PBEsol predicts that orthorhombic rubidium sodium lithium chloride RbNaLi2Cl6 [Pmm2] (under 1.5 GPa pressure) has a mean atomic volume of 21.8 Å³/atom. PBE gives cubic BZO ((001)-plane biaxial strain: -1.5%) (remark: without LO-TO splitting) a highest optical phonon frequency at Γ of 514 cm-1. In experiments on unstrained BaZrO3 (cubic perovskite, Pm-3m), the highest zone-centre phonon is 516 cm⁻¹ (single crystal, infrared reflectivity with Kramers-Kronig analysis). LDA gives hexagonal In2Si3O9 [P6_3/mcm] a conduction-band effective mass of 0.38 m0. PBE gives Zn2SSe [P3m1] (P3m1 order with 25% unlike pairs) (remark: doubtful: it includes the strain energy of another functional's geometry) a ΔEf of -0.74 eV atom⁻¹. MS2 predicts that hexagonal copper(II) telluride [P6_3/mmc] (remark: doubtful: it includes the strain energy of another functional's geometry) has a ΔE relative to Pmmn of 58.81 meV/atom. r²SCAN gives MnFe2PtCo8 [Pmm2] (remark: doubtful: it includes the strain energy of another functional's geometry) a ΔEf of -0.04 eV atom⁻¹. PBEsol predicts that Pb2SSe [P2/m] (+2% biaxial strain in the (010) plane) has a frequency of the lowest Γ-point optical mode (negative values denote imaginary frequencies) of -29.91 cm-1. r²SCAN predicts that orthorhombic hafnium niobium oxide Hf3NbO8 [Amm2] (remark: doubtful: the average over energy may be far from the value at the Fermi level itself, and can even change the other way) has a density of states N(E) averaged over approximately EF ± 0.4 eV of 0.307 states/eV per atom. PET-OMat-S (machine-learned potential) gives trigonal WMoAl10 intermetallic [P312] a frequency of the lowest Γ-point optical mode (negative values denote imaginary frequencies) of 132.5 cm-1. PBE predicts that an atomically thin sheet of FeAu2SiS4 has a max. atomic spin moment ms of 3.106 μB. LDA predicts that a sheet of Sb2SeTe2 (remark: doubtful) has an E_vac − E_CBM of 4.75 eV. r²SCAN predicts that monoclinic W2Mo2SeTe7 [Pm] has a density of states N(E) averaged over approximately EF ± 0.4 eV of 0.244 states/eV per atom. LDA gives tetragonal Ca3F2Br4 [I4/mmm] a conduction-band effective mass of 0.58 m0. PBE predicts that Ba2ZrTiO6 [P4mm] (started as Cm) (remark: doubtful: it includes the strain energy of another functional's geometry) has a ΔEf of -3.17 eV atom⁻¹. EAM (force field) gives W2PtNi [Pmmm] (remark: without LO-TO splitting) a highest optical phonon frequency at Γ of 213 cm-1. SevenNet-0 (machine-learned potential) gives orthorhombic lead bismuth vanadium oxide Pb2BiVO6 [Amm2] a bulk modulus K of 30 GPa. PBE predicts that orthorhombic CdZnSSe [Pmm2] (remark: doubtful) has a static dielectric constant ε0 of 10.8. PBE gives L21 Co2FeAl (uniaxial [001] strain of +1%) a density of 7.138 g/cm³, a mean nearest-neighbour distance of 2.475 angstrom, a shortest Co nearest-neighbour distance of 2.475 angstrom, a distance from Co to its farthest first-shell neighbor of 2.475 angstrom and an average lateral strain of -0.365 %. PBEsol predicts that Ba2SrSn3O9 [Cmmm] has a conduction-band effective mass of 0.17 m0. PBEsol gives trigonal lutetium gold aluminum selenide Lu2AuAlSe5 [P3m1] (remark: doubtful: it includes the strain energy of another functional's geometry) a ΔEf of -1.06 eV atom⁻¹. MACE-MPA-0 (machine-learned potential) predicts that cubic hafnium indium nitride Hf3InN4 [Pm-3m] has a bulk modulus K of 264 GPa. PBEsol gives YAP (yttrium orthoaluminate) (uniaxial [001] strain of -2%) a mean atomic volume of 10.0 Å³/atom. Experiment gives unstrained YAlO3 (P63/mmc) a volume of 12.34 Å³/atom (diffraction). HSE06+D3(BJ) gives NaCl-type sodium bromide a calculated band gap of 5.29 eV. In the lab, NaBr (Fm-3m) shows a band gap of 7.1 eV. r²SCAN predicts that AuTlTe2 [I-4m2] (on the lattice of AgTlTe2) has a mean nearest-neighbour distance of 2.952 angstrom and an average of the 4 shortest interatomic distances from the Au site of 2.744 angstrom. PBEsol predicts that NiFe [C2/m] (+0.75% biaxial strain in the (001) plane) has a density of states N(E) averaged over approximately EF ± 0.2 eV of 0.858 states/eV per atom, an average electron speed at the Fermi level of 3.006 10⁵ m/s, a DOS spin polarization near EF of -59.38 %, a max. atomic spin moment ms of 2.542 μB, a strain energy Es of 1.132 meV/atom and an average in-plane stress (tensile positive) of 2.330 GPa. As measured, unstrained Fe0.5Ni0.5 (alloy, Fm-3m) has an ordered moment of 2.6 μB (for Fe, neutron diffraction and magnetometry). PBEsol gives rhombohedral Zn2ZrSiO6 [R3] a calculated band gap of 3.47 eV. GW (G0W0 from PBE) gives gallium(III) nitride (in the AlN lattice) a calculated band gap of 3.48 eV. Experimentally, unstrained GaN (wurtzite, P63mc) has a band gap of 3.4 eV (at Γ). PET-OMAD-S (machine-learned potential) predicts that TaNbN2 [P3m1] has a frequency of the lowest Γ-point optical mode (negative values denote imaginary frequencies) of 113.1 cm-1. HSE06@PBE predicts that an atomically thin sheet of WSSe (-1.2% in-plane biaxial strain) (remark: doubtful) has an E_vac − E_CBM of 3.66 eV. GFN1-xTB (tight binding) predicts that tetragonal tin silicide SnSi3 [P-4m2] (+1.2% shear deformation between [001] and [100]) has a strain energy Es of 0.420 meV/atom and a τ of 0.464 GPa. BLYP gives zincblende lead sulphide (remark: doubtful: the cell is unstable against strain in DFT) a C11 of 35.73 GPa, a C12 of 29.40 GPa and a C44 of -2.57 GPa. PET-OMat-S (machine-learned potential) gives BaSrZr2O6 [Amm2] a mean atomic volume of 14.9 Å³/atom.